DFT results

ilmenite-type ZnTiO₃ in #148, +0.75% strain applied along the [0001] axis
functional: PBEsol+DMFT
theoretical band-gap energy: 3.99 eV
experiment: unstrained ZnTiO3 (R-3): band gap 3.1 eV

BeAg₂GeS₄ in #82, shear strain of +2.25% between the [110] and [001] directions
functional: LDA
theoretical band-gap energy: 1.28 eV

orthorhombic CsPbBr3 in Pnma, -2.4% uniaxial strain along [100]
functional: r²SCANh+SOC
theoretical band-gap energy: 3.25 eV

CsSbS2 in R-3m
functional: r2SCAN
theoretical band-gap energy: 0.97 eV

L12 TiAl3 in Pm-3m, +3% shear strain between [110] and [001]
functional: HSEsol
theoretical band-gap energy: 0.00 eV
experiment: unstrained TiAl3 (phase not stated): band gap 0 eV (metallic, no gap)

ZnCd₂C₃N₆ in #12, (010) plane strained biaxially by -1%
functional: DD-RSH-CAM
theoretical band-gap energy: 4.58 eV

TaMn₃Ge₂C₂ in #156
functional: HSE06
theoretical band-gap energy: 0.00 eV

TiSi₃C₄ in #38, (001) plane strained biaxially by -1%
functional: GLLB-SC
theoretical band-gap energy: 2.52 eV

Al₂CS in #115, P = 4.5 GPa
functional: PBEsol
theoretical band-gap energy: 0.28 eV

Tl₂PdF₃Br in #38
functional: HSE06
theoretical band-gap energy: 2.94 eV

Zn₃Ga₃Sb₂AsS₃ in #8
functional: PBEsol+D3(BJ)
theoretical band-gap energy: 0.15 eV

Zn₂PBr in #122, under uniaxial strain of -1.5% in the [001] direction, other dimensions fixed
functional: PBEsol
theoretical band-gap energy: 1.76 eV

InS in #166
functional: HSE06+D3
theoretical band-gap energy: 1.76 eV
experiment: InS (orthorhombic, Pnnm): band gap 2.07 eV (4.2 K)

Sc3AlN4 in R-3m
functional: HSE06
theoretical band-gap energy: 1.26 eV

Hf3C in Immm, on the lattice of Ti3C
functional: HSEsol
theoretical band-gap energy: 0.00 eV

Sr₆As₃ICl₂ in #12
functional: PBEsol
theoretical band-gap energy: 1.27 eV

InAl3P2Sb2 in P-4m2
functional: HSE06
theoretical band-gap energy: 1.70 eV

SiC in #44, (100) plane strained biaxially by -1.6%
functional: HSE06
theoretical band-gap energy: 1.50 eV
experiment: unstrained SiC (phase not stated): band gap 3.3 eV

WNb in R3
functional: HSE06
theoretical band-gap energy: 0.00 eV

CdHgZn₂Te₄ in #111
functional: HSE06
theoretical band-gap energy: 1.25 eV

ZrWV₂ in #225
functional: HSE06
theoretical band-gap energy: 0.00 eV

CdMg₃Se₂STe in #8
functional: HSE06
theoretical band-gap energy: 2.50 eV

Cl3F in Cmc21, at 2 GPa
functional: HSE06+D3
theoretical band-gap energy: 4.11 eV

HgZnSSe in #156, (0001) plane strained biaxially by +2%
functional: PBEsol
theoretical band-gap energy: 0.00 eV

TiS₂ in #136, P = 6 GPa
functional: r2SCAN
theoretical band-gap energy: 0.00 eV
experiment: TiS2 (CdI2 type, P-3m1) at ambient pressure: band gap 0.3 eV (single crystal)

delafossite ScCuO₂ in #166, -1.2% strain applied along the [0001] axis
functional: sX-LDA
theoretical band-gap energy: 4.07 eV
experiment: unstrained ScCuO2 (3-layer polytype, R-3m): optical gap 3.88 eV (powder, UV-vis absorption spectra)

AgRhPt₂Al₄ in #99
functional: r2SCAN
theoretical band-gap energy: 0.00 eV

YAgSi in P63mc, on the lattice of YAgGe
functional: HSEsol
theoretical band-gap energy: 0.00 eV

Zn2Si in R-3m
functional: HSE06
theoretical band-gap energy: 0.00 eV

B₆Si in #166
functional: r2SCAN
theoretical band-gap energy: 0.00 eV
experiment: B6Si (Pnnm): band gap 0.5 eV (approximate)

Yb₂ScInO in #123
functional: r2SCAN
theoretical band-gap energy: 0.00 eV

orthorhombic CuGeO₃, (001) biaxial strain, ε_∥ = +1%, ε_⊥ = 0
functional: HSE03
remark: not the ground state
theoretical band-gap energy: 3.06 eV
experiment: unstrained CuGeO3 (orthorhombic chain germanate, Pmma): band gap 3.5 eV (optical absorption)